{"formula": "Mo2Rh3Pt3", "sg": "P-6m2", "xc": "r2SCAN meta-GGA", "volume [Å³ per atom]": 15}
{"formula": "CoPd7", "sg": "I4/mmm, No. 139", "xc": "r2SCAN meta-GGA", "volume [Å³ per atom]": 15}
{"formula": "Zr4PdPt3", "sg": "Pm", "xc": "r2SCAN meta-GGA", "volume [Å³ per atom]": 19}
{"formula": "CaCuP2O7", "sg": "P-1, No. 2", "xc": "r2SCAN meta-GGA", "volume [Å³ per atom]": 12, "measured": "CaCuP2O7 (P21/c): volume = 11.77 Å³/atom (diffraction)"}
{"formula": "CuHTe", "sg": "P-1, No. 2", "xc": "r2SCAN+rVV10", "volume [Å³ per atom]": 19}
{"formula": "ScTi5In6", "sg": "Immm", "xc": "r2SCAN meta-GGA", "volume [Å³ per atom]": 20}
{"formula": "TiZnSb", "sg": "P4/nmm", "xc": "r2SCAN meta-GGA", "volume [Å³ per atom]": 19}
{"formula": "KCrVBr6", "sg": "P-31c, No. 163", "xc": "r2SCAN+U+rVV10", "volume [Å³ per atom]": 30}
{"formula": "C8H10CuN6S2", "sg": "P-1, No. 2", "xc": "r2SCAN+rVV10", "volume [Å³ per atom]": 11}
{"formula": "LiScTeS4", "sg": "Imma, No. 74", "xc": "r2SCAN meta-GGA", "volume [Å³ per atom]": 22}
{"formula": "La2Cu3Ag", "sg": "Fmmm, No. 69", "xc": "r2SCAN meta-GGA", "volume [Å³ per atom]": 22}
{"formula": "La2MgSnC", "sg": "P4/mmm, No. 123", "xc": "r2SCAN meta-GGA", "volume [Å³ per atom]": 25}
{"formula": "ABW-type CsZnPO4", "sg": "P2_1/c, No. 14", "xc": "r2SCAN meta-GGA", "volume [Å³ per atom]": 17, "measured": "volume = 16.50 Å³/atom (diffraction)"}
{"formula": "Sr2IrGa7", "sg": "P-4m2, No. 115", "xc": "r2SCAN meta-GGA", "volume [Å³ per atom]": 20}
{"formula": "hilgardite-4M (Ca2B5O9Cl·H2O)", "xc": "r2SCAN meta-GGA", "volume [Å³ per atom]": 10, "measured": "volume = 10.22 Å³/atom (diffraction)"}
{"formula": "Cu3ZnCr8Se16", "sg": "R3m, No. 160", "xc": "r2SCAN meta-GGA", "volume [Å³ per atom]": 20}
{"formula": "Ca2Pd2AgAu5", "sg": "P4/mbm, No. 127", "xc": "r2SCAN meta-GGA", "volume [Å³ per atom]": 19}
{"formula": "Y3Si", "sg": "Pnma, No. 62", "xc": "r2SCAN meta-GGA", "volume [Å³ per atom]": 28}
{"formula": "BaPd6As2", "sg": "P4/mmm, No. 123", "xc": "r2SCAN meta-GGA", "volume [Å³ per atom]": 19}
{"formula": "KLi6RuO6", "sg": "R-3m, No. 166", "xc": "r2SCAN meta-GGA", "volume [Å³ per atom]": 10}
{"formula": "Y2TiIr4Ge3", "sg": "P-4m2, No. 115", "xc": "r2SCAN meta-GGA", "volume [Å³ per atom]": 18}
{"formula": "Bi2CdIrO8", "sg": "Cmmm, No. 65", "xc": "r2SCAN meta-GGA", "volume [Å³ per atom]": 13}
{"formula": "Ag6PbCl8", "sg": "R-3, No. 148", "xc": "r2SCAN meta-GGA", "volume [Å³ per atom]": 24}
{"formula": "diopside (CaMgSi2O6)", "sg": "C2/c", "xc": "r2SCAN meta-GGA", "volume [Å³ per atom]": 11, "measured": "volume = 10.96 Å³/atom (297 K, diffraction)"}
{"formula": "Pb4Te3S", "sg": "P4/mmm", "xc": "r2SCAN+rVV10", "volume [Å³ per atom]": 32}
{"formula": "Y2Rh5AgGe2", "sg": "P4/mbm, No. 127", "xc": "r2SCAN meta-GGA", "volume [Å³ per atom]": 17}
{"formula": "MgMn2Fe2(PO4)4", "sg": "Pm, No. 6", "xc": "r2SCAN+U", "volume [Å³ per atom]": 12}
{"formula": "Cu2MnCl6", "sg": "P21/c", "xc": "r2SCAN+U", "volume [Å³ per atom]": 21}
{"formula": "Cu2Se", "sg": "P42_12, No. 90", "xc": "r2SCAN meta-GGA", "volume [Å³ per atom]": 19, "measured": "Cu2Se (F-43m): volume = 16.60 Å³/atom (diffraction)"}
{"formula": "ZrTi2Ni3PdAs4", "sg": "Pm, No. 6", "xc": "r2SCAN meta-GGA", "volume [Å³ per atom]": 16}
{"formula": "Sr2ScBi2", "sg": "Ibam", "xc": "r2SCAN+rVV10", "volume [Å³ per atom]": 36}
{"formula": "Ba3Pd4Al2", "sg": "C2/m", "xc": "r2SCAN meta-GGA", "volume [Å³ per atom]": 26}